DFT results

crystal, symmetry, case, functional, remark, result, observed
elpasolite caesium lithium yttrium chloride, -, -0.8% uniaxial strain along [001], PBE, -, static ε_r 14.4, -
LiAuS2, "C2/c, No. 15", -, HSE06@PBE, -, calculated band gap E_g 1.17 eV, -
VMoGe4, "P21/m, No. 11", -2% uniaxial strain along [100], PBE, -, volume 15.9 Å^3/atom, -
ordered GaP0.5As0.5, "R3m, No. 160", on the lattice of In2PAs, PET-OMat-S (machine-learned potential), -, frequency of the lowest Γ-point optical mode (negative values denote imaginary frequencies) 74.20 cm^-1, -
Ge5C, "I-4m2, No. 119", -, r2SCAN, -, N(E) within ~0.2 eV of E_F 0.064 states/eV per atom, -
plumbous iodide (PbI2), -, "atomically thin sheet, +1% biaxial strain in its plane", PBE, -, strain energy per atom 0.622 meV/atom; avg. in-plane σ_2D (tension > 0) 0.173 N/m, -
CoAu2Cu, "C2/m, No. 12", at 6 GPa, EAM (force field), -, volume 13.8 Å^3/atom, -
Ta2Se5, "Pmmn, No. 59", -, LAK, -, calculated lowest direct band-gap energy E_dir 1.320 eV, -
silicon(IV) oxide (SiO2), "P6322, No. 182", -, r2SCAN+D3(BJ), -, volume 15.4 Å^3/atom, SiO2 (P3121): volume 12.58 Å³/atom (diffraction)
ordered ZrGe0.5Si0.5O4, "I-4, No. 82", "-3% biaxial strain in the (001) plane, other dimensions held", PBEsol, -, strain energy per atom 36.90 meV/atom; half-trace of the in-plane stress tensor (compression negative) -20.82 GPa, -
rutile-type nickelous fluoride, -, +3% biaxial strain in the (001) plane, PBE, doubtful, frequency of the lowest Γ-point optical mode (negative values denote imaginary frequencies) 109.3 cm^-1, -
AlCl3, C2/m, -0.5% uniaxial strain along [010], PBE+D3(BJ), -, unit-cell edge length a 5.944 Å; b 10.22 Å; length of lattice vector c 6.183 Å; mass density 2.483 g/cm3; average nearest-neighbour interatomic distance 2.326 Å; shortest Cl–neighbor distance in the first coordination shell 2.325 Å, "AlCl3 (C2/m): a = 5.914, b = 10.234, c = 6.148 Å (diffraction structure refinement, on the paper's own axes); unstrained AlCl3 (C2/m): density 2.44 g/cm³ (given as relative density)"